According to PET-OMAD-S (machine-learned potential), Hg2ZnS2Se [P3m1] has a mean atomic volume of 24.2 A^3/atom. In the lab, InSb (F-43m) shows a volume of 33.98 Å³/atom (diffraction). At the DFT (PBE) level, wurtzite InSb shows a mean atomic volume of 36.5 A^3/atom. Experimentally, CuI (P63mc) has a volume of 28.51 Å³/atom (diffraction). According to r²SCAN+D3(BJ), wurtzite CuI [P63mc] has a mean atomic volume of 26.7 A^3/atom. According to revTPSS, ordered In0.5Al0.5P [P3m1] has a mean atomic volume of 23.1 A^3/atom. According to PET-OMat-S (machine-learned potential), Rb2Sn2Cl3I3 [Pmmm] (at 2 GPa) has a mean atomic volume of 38.6 A^3/atom. According to DFT (PBEsol), Ca4BiAs [I4mm] has a mean atomic volume of 29.3 A^3/atom. According to rev-vdW-DF2, Janus SnSSe has a mean atomic volume of 25.1 A^3/atom. According to DFT (PBE), In4P3As [R-3m] (-2.4% biaxial strain in the (10-10) plane) has a mean atomic volume of 21.8 A^3/atom. At the MACE-MPA-0 (machine-learned potential) level, Fe2Ni3Zn [P4/mmm] shows a mean atomic volume of 11.6 A^3/atom. At the GFN1-xTB (tight binding) level, Ge7Si5 [Cm] shows a mean atomic volume of 23.3 A^3/atom. According to DFT (PBE), InPbSi [P63/mmc] has a mean atomic volume of 25.3 A^3/atom. According to PW91, InAl2PAs2 [I-4m2] has a mean atomic volume of 24.3 A^3/atom. According to DFT (PBEsol), Mo2WSe9 [P-3m1] has a mean atomic volume of 29.2 A^3/atom. At the TPSS level, ordered Ge0.25Si0.75O2 [Cmmm] (under biaxial strain of +0.8% in the (001) plane) shows a mean atomic volume of 8.4 A^3/atom. According to DFT (PBEsol), BaFe2HfO6 [R3] has a mean atomic volume of 12.0 A^3/atom. According to DFT-LDA, Ta6CN2 [P312] (-1.2% uniaxial strain along [0001]) has a mean atomic volume of 13.0 A^3/atom. According to PET-MAD-S 1.6+D3(BJ) (machine-learned potential), CaO2 [I4/mmm] has a mean atomic volume of 11.9 A^3/atom. According to PET-OMat-S (machine-learned potential), CoAuCu2Sn4 [P3m1] (-2% uniaxial deformation along [11-20]) has a mean atomic volume of 19.6 A^3/atom. When Sb (R-3m) is measured, the volume is 29.99 Å³/atom (78 K, diffraction). At the MACE-MPA-0 (machine-learned potential) level, rhombohedral Sb [R-3m] (remark: doubtful: it relaxed to a cell whose proportions differ from the given one's by over 8%) shows a mean atomic volume of 32.4 A^3/atom. In the lab, Ni (Fm-3m) shows a volume of 10.94 Å³/atom (293 K, diffraction). At the DFT (PBEsol) level, Ni [Fm-3m] shows a mean atomic volume of 10.4 A^3/atom. When LuTaO4 (P2/c) at ambient pressure is measured, the volume is 11.92 Å³/atom (diffraction). At the DFT-LDA level, LuTaO4 [P-4m2] (at 3 GPa) shows a mean atomic volume of 10.6 A^3/atom. According to PBE+U, CsLiMnO3 [Cmcm] has a mean atomic volume of 16.8 A^3/atom. According to r2SCAN meta-GGA, MgAl [R-3m] has a mean atomic volume of 19.0 A^3/atom. At the DFT (PBEsol) level, InNaO [P4/mmm] shows a mean atomic volume of 16.5 A^3/atom.